Simulation summary

Compound & Symmetry & measured & Method & Result \\
\hline
tetragonal Fe$_4$AlSi$_3$ & P4/mmm & - & DFT (r2SCAN) & volume 10.3 Å³ per atom \\
(001)-oriented tetragonal Hg$_3$BeS$_4$ surface & I$\bar{4}$2m & - & DFT (r2SCAN) & ionization potential 5.78 eV \\
orthorhombic Rb$_2$SnAs$_2$ & Ibam & volume = 36.15 Å³/atom (diffraction) & r2SCAN+rVV10 & volume 35.9 Å³ per atom \\
orthorhombic Ba$_2$Bi$_3$ & Immm & volume = 38.43 Å³/atom (293 K, diffraction) & DFT (PBEsol) & volume 37.5 Å³ per atom \\
Zr3Co8Cu & R3m & - & DFT (r2SCAN) & largest atomic moment 1.71 μB; magnetisation 0.70 T; size of the spin polarisation at Fermi level 49 %; lead of parallel spins over the best other order 13 meV per magnetic atom \\
ilmenite-type calcium stannate & - & volume = 13.29 Å³/atom (diffraction) & DFT (r2SCAN) & volume 13.4 Å³ per atom \\
chalcopyrite cadmium germanium arsenide & - & - & HSE06+D3 & volume 24.2 Å³ per atom \\
NaInTe2 & I4/mcm & - & hybrid DFT (HSE06) & calculated least direct gap 1.59 eV; calculated band gap with spin-orbit coupling 1.30 eV; density 5.16 g/cm³; energy above competing phases 20 meV/atom \\
tetragonal dizirconium silicide (Zr$_2$Si) & I4/mcm & - & isotropic Eliashberg theory in r2SCAN & superconducting temperature by isotropic Eliashberg theory in r2SCAN, with any correction for spin-orbit coupling 0.0 K \\
tetragonal Li$_5$Ba$_3$Cd$_2$ & P4/mbm & - & linear response in r2SCAN & electron-phonon coupling λ 0.54 \\
Ta5As4 & I4/m & - & the Boltzmann equation for a metal (r2SCAN, scaled by Ziman's formula, with PBEsol's spin-orbit correction) & phonon-limited resistivity at 77 K by Ziman's formula in r2SCAN, with any correction for spin-orbit coupling 10.05 μΩ cm \\
double perovskite Sr$_2$CoTeO$_6$ & - & - & PBEsol+DMFT at 600 K with no U on the anions & photon energy at which an insulator's absorption reaches 5 per μm by DMFT 3.1 eV; absorption coefficient at 633 nm by DMFT 0.1 per μm; reflectance at 633 nm by DMFT 14 %; gap of the paramagnet in DMFT's optics 1.4 eV; solar absorptance of an insulator's 200 nm film by DMFT 10 % \\